1. Hg1 Se2 Te3 Zn4 (space group #160), -1.2% [11$\bar{2}$0] uniaxial strain: r2SCAN mean atomic volume 27.4 Å³ per atom
2. As2 Ga4 In1 Sb3 (space group #160): PET-OMat-S (machine-learned potential) mean atomic volume 28.7 Å³ per atom
3. CuZnAs (space group P63mc), +0.8% biaxial strain in the (11-20) plane: HSE06 mean atomic volume 18.3 Å³ per atom
4. Sr2Au2CoO2S2 (space group I4/mmm): PBEsol mean atomic volume 16.1 Å³ per atom
5. Ba2 Mn1 O6 Te1 (space group #225), (001) biaxial strain, ε = +1.5%: PBE0 (remark: not the ground state) mean atomic volume 14.1 Å³ per atom; vs experiment: unstrained Ba2 Mn1 O6 Te1 (Fm-3m): volume = 13.91 Å³/atom (diffraction)
6. Te2 W1 (space group #160), (0001) biaxial strain, ε = +1.5%: r2SCAN+rVV10 mean atomic volume 26.6 Å³ per atom
7. In2Al2As3Sb (space group R3m), +1% uniaxial strain along [1-100]: PET-OMat-S (machine-learned potential) mean atomic volume 28.1 Å³ per atom
8. D022 TaPt3 (space group I4/mmm): r2SCAN mean atomic volume 15.6 Å³ per atom; vs experiment: TaPt3 (Pmmn): volume = 15.39 Å³/atom (diffraction)
9. O1 P1 Y1 Zn1 (space group #166): HSE06 mean atomic volume 16.5 Å³ per atom
10. Sb3 Se2 Te1 Y6 (space group #12): r2SCAN mean atomic volume 27.9 Å³ per atom
11. BaHfP2 (space group C2/m): HSEsol+SOC mean atomic volume 23.8 Å³ per atom
12. La1 Mn1 Si3 (space group #107): HSE12s mean atomic volume 17.3 Å³ per atom
13. Ti4ZnSiC2 (space group P-6m2): PET-OMat-S (machine-learned potential) mean atomic volume 13.4 Å³ per atom
14. Al2 In2 N3 P1 (space group #8), +0.5% [001] uniaxial strain: LDA mean atomic volume 14.8 Å³ per atom
15. Al1 As1 In2 P2 (space group #119), (001) biaxial strain, ε = +1.6%: GFN1-xTB (tight binding) mean atomic volume 25.0 Å³ per atom
16. Cl4 In2 Zn1 (space group #12): rVV10 mean atomic volume 26.0 Å³ per atom
17. BaSrGe4Sb4 (space group P2/m): LDA mean atomic volume 27.4 Å³ per atom
18. Ag1 Ga2 Na1 Te4 (space group #82), (001) biaxial strain, ε = -2.25%: HSEsol mean atomic volume 31.1 Å³ per atom
19. ZnPd5Al4 (space group P4/mmm): r2SCAN+rVV10 mean atomic volume 14.0 Å³ per atom
20. hexagonal WO$_3$ (space group #191): SOGGA mean atomic volume 15.0 Å³ per atom; vs experiment: volume = 14.99 Å³/atom (diffraction)
21. F6 Li1 P1 (space group #225): r2SCAN mean atomic volume 11.9 Å³ per atom
22. Li4Zn4AsP3 (space group Cm): MACE-MPA-0+D3(BJ) (machine-learned potential) mean atomic volume 15.0 Å³ per atom
23. Mg1 Te1 (space group #8): PBEsol mean atomic volume 33.4 Å³ per atom; vs experiment: Mg1 Te1 (P63mc): volume = 32.42 Å³/atom (diffraction)
24. Al1 In1 Pd2 Ti2 Zn2 (space group #115): HSE06 mean atomic volume 15.7 Å³ per atom
25. ScGaS3 (space group P21/m): rVV10 mean atomic volume 23.1 Å³ per atom
26. F3 H2 P1 (space group #63), at p = 1.5 GPa: HSE06+D3 mean atomic volume 10.6 Å³ per atom
27. Mg2CdZnO4 (space group Amm2): LDA mean atomic volume 12.5 Å³ per atom
28. Ca4H6BrCl (space group C2/m): BEEF-vdW mean atomic volume 15.2 Å³ per atom
29. Ni1 Rh1 Y1 (space group #74): vdW-DF-cx mean atomic volume 16.1 Å³ per atom
30. B1 TiC: PBEsol mean atomic volume 9.9 Å³ per atom; vs experiment: volume = 10.13 Å³/atom (diffraction)
31. B-Ta$_2$O$_5$, (001) biaxial strain, ε = -0.5%: PET-OMAD-S (machine-learned potential) mean atomic volume 11.9 Å³ per atom; vs experiment: unstrained Ta2O5 (Pmmm): volume = 12.73 Å³/atom (diffraction)
32. ThSi2-type YSi$_2$ (space group #141), +3% [100] uniaxial strain: HSE06 mean atomic volume 19.2 Å³ per atom; vs experiment: unstrained YSi2 (P6/mmm): volume = 17.53 Å³/atom (diffraction)